First-principles data

r²SCAN predicts that orthorhombic Rh5CoMoGe (space group Pmmm, no. 47) has a density of 11.43 g/cm³, a mean distance to the nearest neighbour of 2.641 Å, a lattice constant a of 3.750 Å, a lattice constant b of 5.327 Å, a lattice constant c of 5.399 Å and a mean distance from the Ge site to its 12 nearest neighbours of 2.681 Å.
rev-vdW-DF2 gives hexagonal Zr2Hf (space group P-6m2, no. 187) a formation energy of 0.0 eV per atom.
In the lab, unstrained InAgTe2 (I-42d) shows a volume of 33.02 Å³/atom (diffraction). r²SCAN predicts that tetragonal InAgTe2 (space group I-42m, no. 121) (-0.5% (110) biaxial strain) has a volume of 35 Å³ per atom.
r²SCAN+SOC gives InGaY4As6 (space group Cm) (remark: doubtful: it includes the strain energy of another functional's geometry) a formation energy of -1.0 eV per atom.
r²SCAN+rVV10 gives orthorhombic GeO (space group Imm2, no. 44) (remark: doubtful) a lattice constant b of 12.97 Å.
HSE06 gives Ba2Zn4AlGaGe2 (space group Amm2) (on the lattice of Ba2Zn4AlGaSn2) a density of states within about 0.2 eV of the Fermi level of 0.294 states/eV per atom.
LDA predicts that orthorhombic Sn2Al2Se3S (space group Fmm2, no. 42) (under uniaxial strain of -1.5% in the [010] direction) has a volume of 24 Å³ per atom.
HISS gives Ge5S2Se2Te (space group R3m) a calculated smallest direct gap of 1.183 eV and a hole mass (harmonic mean over directions) of 0.529 m_e.
optB86b-vdW predicts that orthorhombic Cu3Ru (space group Pmmm, no. 47) has a formation energy of 0.2 eV per atom.
r²SCAN gives tetragonal BiPbLi (space group P4/nmm, no. 129) a calculated smallest direct gap of 0.591 eV.
Experiment gives unstrained SiC (P3m1) a volume of 10.34 Å³/atom (diffraction). PET-OMat-S (machine-learned potential) predicts that 10H-SiC (space group P3m1) (-0.5% biaxial strain in the (10-10) plane) has a volume of 10 Å³ per atom.
PBEsol predicts that SrRhSn (space group P4/nmm) has a resistivity times mean free path, ρλ (along c) of 21.66 10⁻¹⁶ Ω m², a Poisson's ratio (Hill average) of 0.270, a longitudinal speed of sound in a polycrystal of 3.637 km/s, a transverse speed of sound in a polycrystal of 2.041 km/s and an elastic Debye temperature of 231.3 K.
MACE-MPA-0 (machine-learned potential) gives orthorhombic AuPdCuZr (space group Pmmm, no. 47) (remark: doubtful: it relaxed to a cell whose proportions differ from the given one's by over 8%) a formation energy of -0.3 eV per atom.
PBEsol gives monoclinic Al2TeS2 (space group Cc, no. 9) (remark: doubtful) a static dielectric constant of 10.
r²SCAN+rVV10 gives trigonal SnZrSe2Te2 (space group P3m1, no. 156) a density of states within about 0.2 eV of the Fermi level of 0.147 states/eV per atom.
PBEsol gives tetragonal Sr2SeF2 (space group I4/mmm, no. 139) a bulk modulus of 55 GPa.
AM05 gives rhombohedral Al5P3BiSb (space group R3m, no. 160) (+1.8% shear deformation between [1-100] and [0001]) a calculated band gap of 0.0 eV.
PET-OMat-S (machine-learned potential) gives ZnSnBi2 (space group I-42d) a lowest optical phonon at the zone centre (negative if imaginary) of 33.65 cm⁻¹.
r²SCAN-L gives orthorhombic Cd2MgS2Se (space group Imm2, no. 44) a calculated band gap of 1.7 eV.
In experiments on unstrained HfO2 (monoclinic, P21/c), the smallest direct gap is 5.61 eV (powder, 300 K, diffuse reflectance). HSE06 predicts that baddeleyite-type HfO2 (+2.25% shear deformation between [001] and [010]) has a calculated smallest direct gap of 5.705 eV.
rVV10 gives monoclinic Pb2CaBr6 (space group C2/m, no. 12) a mean electron effective mass of 0.52 electron masses.
PBEsol predicts that Ca2Rh3Zn (space group R-3m) has a lowest optical phonon at the zone centre (negative if imaginary) of 90.87 cm⁻¹.
LDA predicts that tetragonal Mg3BN3 (space group P4/mmm, no. 123) (-2% (001) biaxial strain) has a calculated band gap of 0.4 eV.
HSE06+BSE gives CsKH2 (space group R3m) (on the lattice of RbKH2) a binding energy of the lowest direct exciton of 0.606 eV, an energy of the lowest bright exciton of 3.073 eV and a refractive index at 589 nm with excitons of 2.061.
PBEsol predicts that monoclinic Ga2AlAg3O6 (space group C2/m, no. 12) (under uniaxial strain of -1% in the [001] direction) has a volume of 12 Å³ per atom.
HISS predicts that rhombohedral Mo2VZr2 (space group R-3m, no. 166) has a lowest optical phonon at the zone centre (negative if imaginary) of 132.5 cm⁻¹.
HSE06+D3(BJ) gives rhombohedral AlBi3S6 (space group R3m, no. 160) a calculated smallest direct gap of 1.577 eV.
PBEsol gives tetragonal CuPdCaP2 (space group I-4m2, no. 119) a resistivity times mean free path, ρλ (in the basal plane) of 18.95 10⁻¹⁶ Ω m², a resistivity times mean free path, ρλ (along c) of 17.29 10⁻¹⁶ Ω m², a Poisson's ratio (Hill average) of 0.294, a longitudinal speed of sound in a polycrystal of 5.748 km/s, a transverse speed of sound in a polycrystal of 3.106 km/s and an elastic Debye temperature of 412.6 K.
GW (G₀W₀@PBE) predicts that tetragonal SnSr4Te5 (space group I4/mmm, no. 139) has a calculated band gap of 1.2 eV.
r²SCAN gives orthorhombic SnCa2O4 (space group Pbam, no. 55) (under 9 GPa pressure) a longest distance from Ca to its first shell of neighbours of 2.708 Å and a change in volume of -5.829 %.
HSE06 gives tetragonal Ti2Ta2GeSi (space group P4mm, no. 99) (+2.25% shear deformation between [110] and [001]) a density of states within about 0.2 eV of the Fermi level of 0.400 states/eV per atom, an energy relative to the unstrained cell of 1.329 meV/atom and a shear stress of 1.557 GPa.
PET-OMat-S (machine-learned potential) predicts that 4H-GeC (space group P63mc) has a volume of 12 Å³ per atom.